Q: What does PBE give for a neutral missing oxygen atom (VO) (next to 2 Ta) in AlO6Pb2Ta (No. 123) (30-atom supercell)?
A: The calculated largest energy gap near the Fermi level is 1.041 eV and the calculated energy of the lowest unoccupied state relative to the highest occupied state is 0.000 eV.

As measured, undoped AlAs (F-43m) has a band gap of 2.2 eV (298 K).
Task: estimate the PBEsol result for a neutral missing aluminum atom (VAl) in zinc-blende aluminum arsenide (No. 216) (32-atom supercell) (remark: doubtful: the moment doesn't fit the electron count, so bands are partly filled on this k-mesh).
Answer: calculated largest energy gap near the Fermi level 1.050 eV and calculated energy of the lowest unoccupied state relative to the highest occupied state 0.000 eV

Task: estimate the LDA result for a neutral missing sulfur atom (VS) (site 2 of 2) in AlGa2InS6 (No. 146) (30-atom supercell).
Answer: calculated largest energy gap near the Fermi level 1.008 eV and calculated energy of the lowest unoccupied state relative to the highest occupied state 1.008 eV

Task: estimate the PBEsol result for neutral aluminum on the vanadium site (Al_V) in AlSe4V (No. 82) (30-atom simulation cell, +1.2% equibiaxial strain parallel to (001)) (remark: doubtful: the moment doesn't fit the electron count, so bands are partly filled on this k-mesh).
Answer: calculated largest energy gap near the Fermi level 0.405 eV and calculated energy of the lowest unoccupied state relative to the highest occupied state 0.000 eV

Q: What does PBE give for AlGa5P6 (No. 156)?
A: The calculated largest energy gap near the Fermi level is 1.370 eV and the calculated energy of the lowest unoccupied state relative to the highest occupied state is 1.370 eV.

Q: What does r²SCAN give for a sulfur dopant on a fluorine site (SF) in double perovskite cesium sodium yttrium fluoride (16.7% S doping)?
A: The calculated largest energy gap near the Fermi level is 4.284 eV and the calculated energy of the lowest unoccupied state relative to the highest occupied state is 0.000 eV.

Task: estimate the GFN1-xTB (tight binding) result for a sulfur dopant on a nitrogen site (SN) (site 5 of 8) in GeN8Si5 (No. 9) (1 out of 16) (remark: doubtful).
Answer: calculated largest energy gap near the Fermi level 2.122 eV

In the lab, MgO2Zn (alloy, P63mc) shows a band gap of 4.5 eV (film).
Task: estimate the HSE06@PBE result for MgO2Zn (No. 115).
Answer: calculated largest energy gap near the Fermi level 3.744 eV and calculated energy of the lowest unoccupied state relative to the highest occupied state 3.744 eV